| Compound | Symmetry | System | Method | Result | measured |
|---|---|---|---|---|---|
| VNi2Zn | P4/mmm | neutral oxygen interstitial, 32 atoms per supercell | DFT-HSE06 | D(E) averaged from about 0.4 eV below to about 0.4 eV above EF 0.487 states/eV per atom | - |
| Co2PtCu4Al3 | P3m1 | neutral platinum-on-aluminum antisite defect (11-fold site), 30 atoms per supercell | DFT-r2SCAN | D(E) averaged from about 0.4 eV below to about 0.4 eV above EF 0.478 states/eV per atom; spin polarization ratio near the Fermi energy -27.56 %; total magnetization of the cell 10.07 μ_B; maximum spin magnetic moment on a single atom 1.832 μ_B | - |
| ZrGaSe | P4/nmm | neutral Ga-on-Zr antisite, 24-atom cell | r2SCAN-L | D(E) averaged from about 0.4 eV below to about 0.4 eV above EF 0.478 states/eV per atom | - |
| Y2CuZnAs2O2 | P-4m2 | aluminum-for-zinc substitution, 1/4 substitution | DFT-r2SCAN | D(E) averaged from about 0.4 eV below to about 0.4 eV above EF 0.179 states/eV per atom | - |
| NbRuCu4 | F-43m | palladium-for-ruthenium substitution, dopant: Pd, 12.5% | AM05 | D(E) averaged from about 0.4 eV below to about 0.4 eV above EF 0.572 states/eV per atom | - |
| BaNi2Al9 | P6/mmm | Ag substituting for Ni, 1 in 4 | DFT-PBEsol | D(E) averaged from about 0.4 eV below to about 0.4 eV above EF 0.372 states/eV per atom | - |
| V5S8 | C2/m | - | EV93 | D(E) averaged from about 0.4 eV below to about 0.4 eV above EF 0.638 states/eV per atom; spin polarization ratio near the Fermi energy 16.00 %; maximum spin magnetic moment on a single atom 1.614 μ_B | ordered moment 1.5 μB (for V, neutron diffraction) |
| Zr4RuRh | P4/mmm | neutral zirconium-on-rhodium antisite defect, 24 atoms per supercell | DFT-r2SCAN | D(E) averaged from about 0.4 eV below to about 0.4 eV above EF 0.928 states/eV per atom | - |